First-principles data

1. Mn2IrCo2PdGa2 (Fmm2): PBEsol net spin moment 1.14 μB/atom
2. RuMn$_3$V$_4$ (Pmmm): MACE-MPA-0 (machine-learned potential) (remark: without LO-TO splitting) highest Γ-point phonon frequency 293 1/cm
3. Y$_2$O (I4$_1$/amd): MACE-MPA-0 (machine-learned potential) cell volume per atom 20.1 Å³/atom
4. Tl$_4$MgLi$_3$ (P-4m2): r2SCAN calculated band-gap energy 0.00 eV
5. NbFeO$_3$ (R-3c): r2SCAN spectral reflectance at 589 nm 18.75 %, refractive index at 589 nm 1.277, Im(ñ) at 589 nm 1.050, refractive index at 193 nm 2.092, Im(ñ) at 193 nm 1.026
6. SbGaS$_2$Se (Cmc2$_1$): PBEsol+D3(BJ) effective mass of electrons 0.48 m_e
7. PdMg$_2$H$_4$ (I4/mmm): SOGGA11 DOS near E$_F$ (about ±0.2 eV) 0.125 states/eV per atom, arithmetic mean of the Voigt and Reuss shear moduli 38.87 GPa, Hill Young's modulus E$_H$ 97.80 GPa, second-order elastic constant C$_{11}$ 111.1 GPa, second-order elastic constant C$_{12}$ 58.46 GPa, second-order elastic constant C$_{13}$ 26.46 GPa
8. C$_{12}$H$_6$Te$_6$ (C2/c): r2SCAN+D3(BJ) directional harmonic mean hole mass ⟨1/m$_h$*⟩⁻¹ 0.904 m_e
9. Ni$_5$Ta (F-43m): SOGGA cell volume per atom 11.4 Å³/atom
10. Fe$_2$Ba$_2$O$_5$ (P4/mmm): WC (remark: not the ground state) DOS near E$_F$ (about ±0.2 eV) 0.596 states/eV per atom, spin polarisation in the vicinity of the Fermi level -33.91 %, largest local magnetic moment (spin contribution) 3.281 μB [experiment: BaFeO2.5 (monoclinic vacancy-ordered perovskite, P21/c): ordered moment 3.8 μB (for Fe, 300 K, neutron powder diffraction)]
11. ScIn3C3 (P63/mmc), on the lattice of ScGa3C3: evGW0@r2SCAN calculated band-gap energy 1.33 eV
12. β-AlAgO$_2$: PBEsol optical absorption threshold at 10 per micron 3.566 eV, spectral reflectance at 589 nm 13.62 %, refractive index at 589 nm 2.154, Im(ñ) at 589 nm 0.165, refractive index at 193 nm 2.076, Im(ñ) at 193 nm 0.887
13. Sc4Mn2Fe2Si3Ge (Pm), +1.5% biaxial strain in the (010) plane: r2SCAN net spin moment 0.99 μB/atom
14. pyrochlore Lu2V2O7 (Fd-3m), at 6 GPa: HSE06 net spin moment 0.18 μB/atom [experiment: Lu2V2O7 (Fd-3m): net moment 0.176 μB/atom (at 5 K, by magnetisation measurements, on a polycrystal)]
15. GaAg$_3$Ca$_2$ (R-3m): r2SCAN cell volume per atom 21.4 Å³/atom
16. TaPt2Ni (I4/mmm): EAM (force field) (remark: doubtful: it relaxed to a cell whose proportions differ from the given one's by over 8%) arithmetic mean of the Voigt and Reuss shear moduli 49.92 GPa, Hill Young's modulus E$_H$ 138.9 GPa, second-order elastic constant C$_{11}$ 256.8 GPa, second-order elastic constant C$_{12}$ 226.4 GPa, second-order elastic constant C$_{13}$ 187.3 GPa, second-order elastic constant C$_{33}$ 227.4 GPa
17. Ta$_2$NiO$_6$ (Cmmm): PBE0 (remark: not the ground state) net spin moment 0.22 μB/atom
18. BeCdGe2P4 (I-4): r2SCAN cell length a 5.444 Å, unit-cell parameter c 10.74 Å, density 4.077 g cm⁻³, average nearest-neighbor distance 2.285 Å
19. LiHTe (Pmc21): r2SCAN calculated band-gap energy 2.51 eV
20. orthorhombic perovskite TiMgO$_3$ (Pnma): r2SCAN arithmetic mean of the Voigt and Reuss shear moduli 117.3 GPa, Hill Young's modulus E$_H$ 294.6 GPa, Poisson's ratio (Hill) 0.256, v$_L$ (polycrystal) 9.382 km s⁻¹, speed of sound (shear waves, polycrystal) 5.376 km s⁻¹ [experiment: TiMgO3 (ilmenite structure, R-3): longitudinal speed of sound 8.38 km/s (polycrystal), transverse speed of sound 4.49 km/s (polycrystal)]
21. SrCsP (P4/nmm): MACE-MPA-0 (machine-learned potential) ΔE$_f$ -0.73 eV per atom
22. ScKSe$_2$ (P4/mbm): r2SCAN calculated minimum direct band gap 1.194 eV
23. Cs2UO2Cl4 (C2/m), +0.75% biaxial strain in the (001) plane: PBEsol calculated band-gap energy 2.36 eV
24. Ag$_4$TiMg (Cmmm): HSE06 DOS near E$_F$ (about ±0.2 eV) 0.329 states/eV per atom, arithmetic mean of the Voigt and Reuss shear moduli 34.10 GPa, Hill Young's modulus E$_H$ 91.69 GPa, Poisson's ratio (Hill) 0.344, v$_L$ (polycrystal) 4.220 km s⁻¹, speed of sound (shear waves, polycrystal) 2.056 km s⁻¹
25. Sn$_5$C$_4$O (R-3m): r2SCAN+D3(BJ)-ATM cell volume per atom 13.8 Å³/atom
26. infinite-layer NiYO$_2$ (P4/mmm): r2SCAN DOS near E$_F$ (about ±0.2 eV) 0.138 states/eV per atom, spin polarisation in the vicinity of the Fermi level 40.68 %
27. MgHf4N5 (I4/m), +1.5% uniaxial strain along [001]: r2SCAN DOS near E$_F$ (about ±0.2 eV) 0.204 states/eV per atom, σ (uniaxial, tension positive) 7.600 GPa
28. In$_4$Au$_3$AgO$_8$ (R-3m): HSE06 cell length a 6.629 Å, unit-cell parameter c 18.62 Å, density 9.040 g cm⁻³, average nearest-neighbor distance 2.083 Å
29. ScTa2Ga4 (I4/mmm), +0.75% biaxial strain in the (001) plane: HSE06 cell volume per atom 17.4 Å³/atom
30. Pb5CdSe3Te3 (P3m1), -4.5% biaxial strain in the (11-20) plane, other dimensions held: r2SCAN directional harmonic mean hole mass ⟨1/m$_h$*⟩⁻¹ 0.169 m_e, mean biaxial stress (tension positive) -6.348 GPa
31. Al$_3$Ga$_3$As$_2$Sb$_4$ (P3m1): PBEsol ΔE$_f$ -0.14 eV per atom
32. Hf$_6$GeAs$_2$ (P3): PET-MAD-S 1.6 (machine-learned potential) K$_0$ 131 GPa